Calculated properties

LaZrTaO6 (space group P312, no. 149), ion: Mn4+ by a hybrid's calculation of manganese's light (HSE06 ΔSCF on r2SCAN+U's structure, scaled to measurement) => ²E → ⁴A₂ transition energy of Mn⁴⁺ 1.87 eV
sodium indium double tungstate (NaInW2O8) (space group P2/c, no. 13) by a hybrid's calculation of manganese's light (HSE06 ΔSCF on r2SCAN+U's structure, scaled to measurement) => ²E → ⁴A₂ transition energy of Mn⁴⁺ 1.82 eV
scandium orthoaluminate (ScAlO3) (space group R3m, no. 160) by a hybrid's calculation of manganese's light (HSE06 ΔSCF on r2SCAN+U's structure, scaled to measurement) => ²E → ⁴A₂ transition energy of Mn⁴⁺ 1.94 eV
In2GaAlO6 (space group Pm, no. 6) by a hybrid's calculation of manganese's light (HSE06 ΔSCF on r2SCAN+U's structure, scaled to measurement) => ²E → ⁴A₂ transition energy of Mn⁴⁺ 1.97 eV
AlSnTaO6 (space group P42nm), ion: Mn4+ by a hybrid's calculation of manganese's light (HSE06 ΔSCF on r2SCAN+U's structure, scaled to measurement) => ²E → ⁴A₂ transition energy of Mn⁴⁺ 1.84 eV